| formula | space group | case | theory | remark | volume per atom [Å^3/atom] | experiment |
|---|---|---|---|---|---|---|
| rhombohedral Ba2BiO6Ta | - | - | r²SCAN+rVV10 | - | 16 | - |
| AgNi2AlO4 | I-42m | - | DFT-PBEsol | - | 11 | - |
| monoclinic AsIn2P | P21/m | - | DFT (r2SCAN) | - | 27 | - |
| orthorhombic AsLa4P3Zn4 | Imm2 | - | PET-OMat-S (machine-learned potential) | - | 22 | - |
| tetragonal silver thiophosphate | I-42m | - | r²SCAN+D4+SOC | - | 21 | Ag3PS4 (Pmn21): volume = 21.32 Å³/atom (diffraction) |
| tetragonal AgAl2Hf2Ni3 | P-4m2 | - | hybrid DFT (HSE06) | - | 15 | - |
| orthorhombic B2FeMn3 | Fmm2 | ε_biax = +2% in the (001) plane | hybrid DFT (HSE06) | - | 9 | - |
| Ge3Ga3Sb3SeS2 | P31m | +2% uniaxial strain along [11-20] | HSE06+D3(BJ) | - | 25 | - |
| monoclinic Cd2Cs2SSe2 | C2/m | - | optB88-vdW | - | 34 | - |
| cubic Be4O7S | F-43m | - | DFT (r2SCAN) | - | 8 | - |
| tetragonal AlHO3Sr2 | I4mm | ε_biax = -1.5% in the (110) plane | DFT-PBEsol | - | 12 | - |
| delta-titanium nitride | - | ε_biax = +1.2% in the (111) plane | DFT-PBEsol | - | 9 | unstrained TiN (Fm-3m): volume = 9.49 Å³/atom (diffraction) |
| Pt3Sn2Pb | R32 | - | HSE12 | - | 21 | - |
| orthorhombic AgAuLa4Mg6 | Fmm2 | - | DFT-PBEsol | - | 26 | - |
| trigonal Ba2MnSe6Ti | P-3m1 | - | hybrid DFT (HSE06) | not the ground state | 26 | - |
| BaRuCuGe2 | I-4m2 | - | hybrid DFT (HSE06) | - | 21 | - |
| tetragonal BaN2Si | I-42d | ε_biax = +2.4% in the (110) plane | hybrid DFT (HSE06) | - | 15 | unstrained BaN2Si (Cmce): volume = 15.09 Å³/atom (150 K, diffraction) |
| triclinic AuF6O2 | P-1 | P = 1 GPa | rVV10 | - | 13 | AuF6O2 (P-1) at ambient pressure: volume = 13.06 Å³/atom (diffraction) |
| monoclinic Ca4SSe7Sn2 | Pm | - | SevenNet-0 (machine-learned potential) | - | 27 | - |
| orthorhombic Al3BN3P | Amm2 | - | DFT (LDA) | - | 11 | - |
| Hg2SeTe | P3m1 | - | DFT (LDA) | - | 31 | - |
| monoclinic GeI2Sr4Te | P2/m | - | DFT-PBEsol | - | 37 | - |
| trigonal AlN3ScY | P3m1 | uniaxially strained by -1.6% along [1-100] | DFT (r2SCAN) | - | 11 | - |
| hexagonal NiRu5 | P-6m2 | - | r²SCAN+rVV10 | - | 13 | - |